Simulation summary

## VP [P6₃/mmc, #194], started as wurtzite
r2SCAN results
V/N: 16.3 Å³ per atom
experiment: volume 13.62 Å³/atom (diffraction)

## La3Te2S [P-3m1], at 6 GPa
PBEsol results
V/N: 27.6 Å³ per atom